First-principles data

crystal & symmetry & system & lab value & functional & remark & volume [Å³ per atom] \\
\hline
ordered Mg$_{0.25}$Cd$_{0.25}$Hg$_{0.5}$Se & P3m1 & -3% isotropic strain within the (0001) plane & - & GGA-PBEsol & - & 27.2 \\
Ag7Cu & I4/mmm & - & - & r²SCAN & - & 16.6 \\
Fe$_3$Sn$_2$ & R$\bar{3}$m & -3% isotropic strain within the (0001) plane & - & MACE-MPA-0 (machine-learned potential) & - & 15.5 \\
CrFe2Ru & I-4m2 & - & - & PET-OMat-S (machine-learned potential) & - & 11.9 \\
C$_4$Cl$_3$CoO$_4$Sn & R3 & - & - & PET-OMat-S+D3(BJ) (machine-learned potential) & - & 20.2 \\
C$_4$O$_2$Se$_4$ & P2$_1$/c & under an applied pressure of 6 GPa & - & PET-OMAD-S+D3(BJ) (machine-learned potential) & - & 14.1 \\
TmCuGe & P6$_3$mc & - & - & r²SCAN & doubtful & 19.1 \\
Sn$_2$HfPbO$_6$ & P4mm & - & - & MACE-MPA-0 (machine-learned potential) & - & 14.4 \\
Sr$_3$Sc$_2$Cu$_2$O$_5$Se$_2$ & I4/mmm & - & - & r²SCAN & - & 16.1 \\
CS2 & P63/mmc & at 1.5 GPa & - & r2SCAN+D3(BJ) & - & 13.3 \\
magnesium metastannate & R32 & - & - & rigid-ion Morse (force field) & - & 11.4 \\
CaPbAl$_2$O$_5$ & Cm & - & - & MACE-MPA-0 (machine-learned potential) & - & 12.4 \\
Sn5SSe3Te & R3m & at 1 GPa & - & r²SCAN & doubtful: the cell's symmetry or starting geometry may have kept it from a lower structure & 27.1 \\
MoSe2 & C2/m & +1.5% biaxial strain in the (100) plane & - & vdW-DF2 & - & 24.1 \\
NaLuO$_2$ & I4$_1$/amd & - & - & MACE-MPA-0 (machine-learned potential) & - & 13.0 \\
TaPt$_4$S$_6$Se$_4$ & P3m1 & - & - & r2SCAN+rVV10 & - & 20.3 \\
MoSnSSe$_3$ & Cm & - & - & r2SCAN+rVV10 & - & 23.5 \\
CoNiZnO4 & Imma & - & - & r²SCAN & - & 9.6 \\
Mg$_4$Hg$_3$S$_6$Se & R3m & - & - & HSE & - & 24.6 \\
KNa2Au3AsP & Cm & Cm order & - & PET-OMat-S (machine-learned potential) & - & 24.5 \\
6R-TaS2 & R3m & -0.8% uniaxial strain along [1-100] & unstrained TaS2 (Fmm2): volume 35.06 Å³/atom (diffraction) & rev-vdW-DF2 & - & 18.9 \\
WTiO4 & I41md & - & - & r²SCAN & - & 10.9 \\
cubic zirconium dioxide & Fm$\bar{3}$m & - & volume 11.34 Å³/atom (diffraction) & r²SCAN & - & 11.0 \\
VCo$_3$ & P6$_3$/mmc & +3% isotropic strain within the (0001) plane & unstrained VCo3 (P6/mmm): volume 11.21 Å³/atom (diffraction) & MEAM (force field) & - & 11.6 \\